Calculated properties

Compound  Symmetry  System  Functional  Result  measured
zinc-blende SiGe  F-43m  +1.5% shear strain between [001] and [110]  vdW-DF3-opt2  calculated E_g^dir 1.303 eV  -
CrB-type zirconium monosilicide  -  +3% biaxial strain in the (010) plane  MACE-MPA-0 (machine-learned potential)  V/N 18.5 Å³ per atom  unstrained ZrSi (Cmcm): volume = 17.49 Å³/atom (diffraction)
NiAl2  Fm-3m  -  OFR2  V/N 14.8 Å³ per atom  -
ScGe2BiSe5  P3m1  -  r2SCAN+rVV10  a-axis lattice constant 3.889 Å; lattice constant c 17.41 Å; ρ 5.785 g/cm^3; nearest-neighbor distance averaged over all atoms 2.675 Å  -